First-principles data

[MACE-MPA-0 (machine-learned potential)] Sr2TiNbO6 in P4/mmm, neutral O vacancy (next to 2 Nb), 30-atom cell, from the pure elements: formation energy = 5.86 eV
[PBE] W3GeSi5 in Fmm2: volume = 14.0 Å³/atom
[PBEsol] MgCd2ZnTe2Se2 in P1, #1: mean distance from Se to its 4 nearest neighbours = 2.582 Å
[LDA] Al3PAs2 in Imm2, #44, neutral aluminum vacancy defect (Vac_Al) (next to 3 As and 1 P), 54-atom host supercell, chemical potentials taken from the elemental phases (remark: doubtful: it includes the strain energy of another functional's geometry): formation energy = 4.35 eV
[r2SCAN] Re in P63/mmc, (0001) surface, 11.2 Å film: work function = 5.15 eV [experiment: Re (hcp, P63/mmc): work function = 5.5 eV ((0001) face, highest reported value)]
[PBEsol] filled skutterudite LaFe4P12, neutral iron vacancy defect (Vac_Fe), 34-atom host supercell, chemical potentials taken from the elemental phases: formation energy = 4.11 eV
[PBEsol] MgCd3S4 in P21/m, (010) surface, 7.6 Å film: electron affinity = 4.68 eV
[PBE] ordered BaSi1.25Ge0.75 in C2, #5 (remark: doubtful: it includes the strain energy of another functional's geometry): energy of mixing from BaGe2 and BaSi2 in the I41/amd structure = 6.394 meV/atom
[PET-OMat-S (machine-learned potential)] Sn2Pb6Se5S3 in Pm, #6: shear modulus (Hill average) = 15.22 GPa, Young's modulus (Hill average) = 40.30 GPa, highest zone-centre vibration of the computed cell = 183.3 cm⁻¹
[PBEsol] Al2GaP3O12 in C2, #5 (remark: doubtful: it includes the strain energy of another functional's geometry): energy of mixing from GaPO4 and AlPO4 in the P3121 structure = 0.371 meV/atom
[HSE06] lead tin selenide Pb2SnSe3 in I4/mmm, #139, (100) slab, 4.3 Å thick film: calculated band gap = 1.93 eV [experiment: Pb2SnSe3 (alloy, Fm-3m): band gap = 0.1 eV (film, doped, 2 K, infrared Landau-level magneto-spectroscopy)]
[PBE] intermetallic PdNi2 in P-3m1, #164: elastic constant C12 = 132.7 GPa, elastic constant C13 = 113.0 GPa, elastic constant C33 = 315.4 GPa, elastic constant C44 = 70.79 GPa, largest spin moment on one atom = 0.744 μB, Poisson's ratio (Hill average) = 0.315
[MACE-MPA-0+D3(BJ) (machine-learned potential)] In2SeS in P-3m1, neutral In interstitial, 32-atom cell, from the pure elements: formation energy = 0.23 eV
[LAK] SnSeS in Imma, #74, neutral sulfur vacancy defect (Vac_S), 24-site supercell: calculated widest gap near the Fermi level = 0.416 eV, calculated gap between filled and empty levels = 0.416 eV [experiment: SnSeS (alloy, P-3m1): band gap = 1.59 eV (nanostructure, diffuse reflectance)]
[PBEsol] IrO2 in P42/mnm, (100) surface, 4.5 Å film: density of states within about 0.2 eV of the Fermi level = 0.872 states/eV per atom
[HSE06@PBE] AsPS3 in P21/c, sheet, 2 layers: electron affinity = 3.56 eV
[PBEsol] gallium arsenide GaAs in Cmc2_1, #36, silicon atom occupying a gallium lattice site (Si_Ga), 1-in-16 doping, with +1% equibiaxial strain parallel to (10-10): lattice constant a = 4.028 Å, lattice constant b = 6.864 Å, lattice constant c = 6.640 Å, mean distance from the doped site to its 4 nearest neighbours = 2.405 Å, change in volume per atom = -0.076 %
[r2SCAN+D3(BJ)-ATM] yttrium scandium nitride YSc2N3 in Cmcm, #63, (001) slab, 9.3 Å thick film: ionization potential = 3.41 eV
[SCAN] BN, (10-10) surface slab, approximately 9 Å thick, with In on the outermost B sites: ionization potential = 4.54 eV
[rev-vdW-DF2] 3R-WS2 (remark: doubtful: it includes the strain energy of another functional's geometry): formation energy = -0.96 eV/atom [experiment: WS2 (P63/mmc): formation enthalpy = -62 kcal/mol (298 K)]
[r2SCAN] Ge in P43212, (001) surface, 10.7 Å film, hydrogen-capped: electron affinity = 3.85 eV
[rSCAN] monoclinic Ag2CO3: calculated band gap = 0.80 eV [experiment: band gap = 2.5 eV (monoclinic)]
[HSE06@PBE] ordered Ge0.5Si0.5O2 in Pmn2_1, #31, (100) slab, 5.6 Å thick film: ionization potential = 9.40 eV
[PBEsol] ordered Ga0.5Al0.5As in Cm, #8, (010) slab, 4.0 Å thick film: calculated band gap = 1.87 eV
[PBE] layered LiMoO2 in R-3m, #166, (11-20) slab, 8.3 Å thick film: work function = 3.21 eV
[AM05] ordered Si0.5Ge0.5 in Pmma, #51, neutral silicon vacancy defect (Vac_Si), 32-site supercell, μ_Si at the Si-rich limit (remark: doubtful: it includes the strain energy of another functional's geometry): formation energy = 3.14 eV
[LDA] Hg2AsI in R3m, #160: lattice constant a = 4.454 Å, lattice constant c = 22.39 Å, density = 7.812 g/cm³, mean distance to the nearest neighbour = 2.650 Å, shortest distance between two atoms = 2.515 Å
[LDA] indium aluminum nitride InAl2N3 in P3m1, #156, gallium atom occupying an aluminum lattice site (Ga_Al) (site 2 of 4), site fraction 1/12 (remark: doubtful: it includes the strain energy of another functional's geometry): substitution energy = 1.84 eV
[LDA] SnGe2SeTe2 in P3m1, #156, (11-20) slab, 8.5 Å thick film: calculated smallest direct gap = 0.756 eV
[PET-OMat-S (machine-learned potential)] indium phosphide InP, (110) slab, 10.4 Å thick film: surface energy = 0.58 J/m2 [experiment: surface energy = 0.86 J/m² (single crystal, (110) face, indentation bend fracture)]
[HSE06] ordered ZnS0.5Se0.5 in R3m, #160, (11-20) slab, 7.9 Å thick film: electron affinity = 3.38 eV
[PET-OMat-S+D3(BJ) (machine-learned potential)] cinnabar-type HgTe, (10-10) slab, 10.9 Å thick film: surface energy = 0.42 J/m2